## hexagonal perovskite Ta<sub>4</sub>Ba<sub>5</sub>O<sub>15</sub>
B3LYP results
high-frequency relative permittivity: 4.12

## lead(II) oxide in P4/nmm, tetragonal
revPBE results
remark: it relaxed far from the starting structure
high-frequency relative permittivity: 3.25

## rhombohedral perovskite praseodymium aluminate
HSEsol results
high-frequency relative permittivity: 4.14

## rock-salt lithium bromide in Fm-3m, cubic
DFT (r2SCAN) results
high-frequency relative permittivity: 3.21
measured: electronic permittivity = 3.16 (293 K)

## geikielite (MgTiO3) in R-3
r²SCAN0 results
high-frequency relative permittivity: 3.92

## hambergite (Be<sub>2</sub>BO<sub>4</sub>H)
DFT (r2SCAN) results
high-frequency relative permittivity: 2.54

## yttrium gallium garnet in Ia-3d, cubic
r²SCAN+D3 results
high-frequency relative permittivity: 3.83
measured: electronic permittivity = 3.72 (garnet)

## lanthanum magnesium titanate in P2<sub>1</sub>/c, monoclinic, geometry optimized at the r²SCAN-D4 level
DFT (r2SCAN) results
high-frequency relative permittivity: 4.81

## bismuth telluroiodide in P3m1, trigonal
r²SCAN+D3 results
high-frequency relative permittivity: 10.4
measured: electronic permittivity = 19 (in the basal plane)

## orthorhombic perovskite lanthanum gallate
DFT-PBE results
high-frequency relative permittivity: 5.06

## spinel cadmium chromium sulfide in Fd-3m, cubic
revPBE+D3 results
remark: D3 may have made this false
high-frequency relative permittivity: 10.0
measured: electronic permittivity = 7.84 (spinel, 79 K)

## B4C in Cm
r²SCANh results
high-frequency relative permittivity: 6.56

## rock-salt strontium oxide in Fm-3m, cubic, using the r²SCAN-relaxed structure
hybrid DFT (HSE06) results
remark: on the structure from r²SCAN
high-frequency relative permittivity: 3.36
measured: electronic permittivity = 3.46

## kyawthuite (bismuth antimonate), using the r2SCAN-rVV10 relaxed structure
DFT (r2SCAN) results
high-frequency relative permittivity: 5.00

## orthorhombic gadolinium orthoferrite
RPBE results
high-frequency relative permittivity: 10.0

## scheelite-type potassium periodate, geometry optimized at the r²SCAN-D4 level
DFT (r2SCAN) results
high-frequency relative permittivity: 2.68

## Ca4GdO(BO3)3 in Cm
DFT (LDA) results
high-frequency relative permittivity: 3.35

## ZnHo<sub>2</sub>BaO<sub>5</sub> in Pnma, orthorhombic
HSEsol results
high-frequency relative permittivity: 4.02

## CuCaP<sub>2</sub>O<sub>7</sub> in P2<sub>1</sub>/c, monoclinic, using the r2SCAN-rVV10 relaxed structure
hybrid DFT (HSE06) results
remark: on the structure from r²SCAN+rVV10
high-frequency relative permittivity: 2.86

## perovskite BaZrS3 in Pnma
hybrid DFT (HSE06) results
high-frequency relative permittivity: 7.55

## samarium phosphate in P2<sub>1</sub>/c, monoclinic
B3LYP results
high-frequency relative permittivity: 3.14

## cristobalite-type BPO4 in I-4
DFT (r2SCAN) results
high-frequency relative permittivity: 2.53
measured: electronic permittivity = 2.7 (tetragonal I-4, single crystal, in the basal plane, 300 K, FTIR reflectivity)

## rock-salt CaSe in Fm-3m, on the r2SCAN+D4 structure
DFT (r2SCAN) results
high-frequency relative permittivity: 5.10
measured: electronic permittivity = 5.04 (rock-salt)

## magnesium aluminate spinel
r²SCAN0 results
high-frequency relative permittivity: 2.77
measured: electronic permittivity = 2.96 (square of refractive index)